Computed values

With G0W0 with spin-orbit coupling, we obtain for As1 In1 Se1 [C2/m, monoclinic] a calculated band gap of 0.8 eV.
With DFT-HSE06, we obtain for Cs1 F1 I2 [P4/mmm, tetragonal] a calculated band gap of 2.1 eV.
Calculations on Al1 In1 S4 Zn1 [I-4, tetragonal] with DFT-HSE06 yield a calculated band gap of 3.3 eV.
With GW (G0W0 from r2SCAN), we obtain for Hf1 O5 Te1 [C2/c, monoclinic] (start: r²SCAN) a calculated band gap of 4.6 eV.
With DFT-HSE06, we obtain for Mg1 S3 Zn2 [Cc, monoclinic] a calculated band gap of 3.7 eV.
Calculations on Mg2SnS4 [Pnma] with DFT-HSE06 yield a calculated band gap of 3.2 eV. As measured, it has a band gap of 2.05 eV (orthorhombic, approximate).
With DD-r2SCANH with spin-orbit coupling, we obtain for Mg3 O4 Zn1 [Pm-3m, cubic] a calculated band gap of 5.9 eV.
Calculations on NbBO4 [I41/amd] with DD-r2SCANH with spin-orbit coupling yield a calculated band gap of 4.7 eV.
With DD-r2SCANH with spin-orbit coupling, we obtain for chalcopyrite CuGaTe2 [I-42d, tetragonal] a calculated band gap of 1.0 eV. Experiment gives it a band gap of 1.23 eV (chalcopyrite).
Calculations on Ag6RhF12 [R-3] with DFT-r2SCAN yield a calculated band gap of 0.0 eV.
With DFT-HSE06, we obtain for Ag1 Cs1 Te3 [C2/c, monoclinic] a calculated band gap of 0.7 eV.
With DFT-HSE06, we obtain for Cu1 In1 Mg2 S4 [Pmn2_1, orthorhombic] a calculated band gap of 2.5 eV.
Calculations on Ba2 N5 W2 [C2/m, monoclinic] with DFT-HSE06 yield a calculated band gap of 0.8 eV.
Calculations on Cd3 Se1 Te2 [Cc, monoclinic] with DFT-HSE06 yield a calculated band gap of 1.5 eV.
With DD-r2SCANH with spin-orbit coupling, we obtain for Rh1 S1 Sb1 [P2_13, cubic] a calculated band gap of 1.3 eV.
With DFT-HSE06, we obtain for Nb2 O11 Sr6 [P1, triclinic] a calculated band gap of 5.1 eV.
Calculations on O4 Sn1 Ti1 [Cmmm, orthorhombic] with r2SCAN+rVV10 yield a calculated band gap of 2.2 eV.
Calculations on Si2 Ti2 W1 [P4/mbm, tetragonal] with DFT-r2SCAN yield a calculated band gap of 0.0 eV.
Calculations on Ag1 Ga1 Mg2 Se4 [Pmn2_1, orthorhombic] with DFT-HSE06 yield a calculated band gap of 2.6 eV.
With DFT-HSE06, we obtain for In1 Sc1 Te3 [Cmc2_1, orthorhombic] a calculated band gap of 1.2 eV.
Calculations on Cl3 Hg1 Rb1 [Pnma, orthorhombic] with DFT-HSE06 yield a calculated band gap of 4.1 eV.
With r2SCANh, we obtain for Mg3 Mo1 N4 [Pmn2_1, orthorhombic] a calculated band gap of 4.2 eV.
With r2SCAN+rVV10, we obtain for LiMgInO3 [Imm2] a calculated band gap of 3.3 eV.
With DFT-r2SCAN, we obtain for Mg1 O5 Te2 [Pbcn, orthorhombic] a calculated band gap of 2.7 eV.
With DFT-HSE06, we obtain for Aurivillius-phase BaBi2Nb2O9 a calculated band gap of 2.8 eV. Experiment gives it a band gap of 3.2 eV (powder, UV-visible absorption).
Calculations on chalcopyrite MgGeAs2 with HSEsol yield a calculated band gap of 1.6 eV.
Calculations on B1 Na3 S3 [C2/c, monoclinic] with DFT-HSE06 yield a calculated band gap of 3.6 eV.
Calculations on Hg1 In2 Se3 [C2/m, monoclinic] with DFT-HSE06 yield a calculated band gap of 1.8 eV.
Calculations on SrMg6MnO8 [P4/mmm] with r2SCAN+U yield a calculated band gap of 1.5 eV.
Calculations on Al1 O3 Si1 [P-31m, trigonal] with DFT-HSE06 yield a calculated band gap of 5.1 eV.
Calculations on Co1 Cr1 Si1 [Pnma, orthorhombic] with DFT-HSE06 yield a calculated band gap of 0.5 eV.
With r2SCANh, we obtain for vaterite-type ErBO3 [C2/c, monoclinic] (remark: 4f levels left out) a calculated band gap of 7.2 eV.